platinum telluride PtTe (#166), biaxial ε∥ = -2%, (0001) plane | PBE+D3(BJ) | calculated electronic band gap: 0.00 eV; vs experimental value: unstrained PtTe (R-3m): band gap 0 eV (a metal, no gap)
thorium zinc carbide ThZn4C4 (#87) | r²SCAN+SOC | calculated electronic band gap: 0.00 eV
W2SSe2Te (P3m1) | HSE06@PBE | calculated electronic band gap: 1.11 eV
Ga8Se5S3 (#156), biaxial ε∥ = -1%, (0001) plane | LDA | calculated electronic band gap: 1.17 eV
copper bismuth sulfide Cu2BiS3 (#14), -0.75% [100] uniaxial strain | PBEsol | calculated electronic band gap: 0.00 eV
YInN2 (P3m1) | r2SCAN | calculated electronic band gap: 1.72 eV
Hf3SSe3Te2, 2D sheet | r²SCAN+rVV10 | calculated electronic band gap: 0.39 eV
D022 Ni3Cr, external pressure of 6 GPa | BLYP | calculated electronic band gap: 0.00 eV